First-principles data

formula	space group	case	theory	calculated band gap [eV]	measured
lead metastannate (PbSnO3)	C2/m	-1.5% biaxial strain in the (001) plane	revPBE0	3.69	unstrained PbSnO3 (Fd-3m): band gap 2.8 eV (powder, UV-vis diffuse reflectance)